First-principles data

crystal; space group; system; measured; theory; remark; result
B3N4Sb; Imm2; -; -; GFN1-xTB (tight binding); without LO-TO splitting; ω_max(Γ) 1600 cm-1
nickel monosulfide (NiS); Fm-3m; -; NiS (R3m): volume = 14.02 Å³/atom (diffraction); PET-OMat-S (machine-learned potential); -; volume per atom 13.2 Å³/atom
barium aluminum tantalate (Ba2AlTaO6); P4/mmm; -; -; AM05; -; calculated bandgap 0.80 eV
BrINa6O2; P4/mmm; (100) biaxial strain, ε = -0.5%; -; PBE; -; "c 9.303 Å; crystallographic density Dx 3.083 g/cm3; mean nearest-neighbour distance 2.512 Å; shortest bond length from I to its first coordination sphere 3.302 Å; longest I bond length in the first coordination shell 3.349 Å; perpendicular strain ε⊥ along the (100) normal 0.299 %"
GaAlNP; P3m1; -; -; SevenNet-l3i5 (machine-learned potential); -; volume per atom 15.5 Å³/atom
wurtzite gallium(III) arsenide; P6_3mc; -0.75% axial strain in the [11-20] direction; -; revPBE; -; lowest ω_opt(Γ) (< 0 if imaginary) 60.63 cm-1
BiCaMg2P; P3m1; (11-20) biaxial strain, ε = +1.2%; -; LAK; -; electron effective mass 0.39 mₑ
Mo3S8W; Imm2; uniaxial [001] strain of +1.5%, laterally clamped; -; PBE; -; directionally averaged hole effective mass (harmonic mean) 0.654 mₑ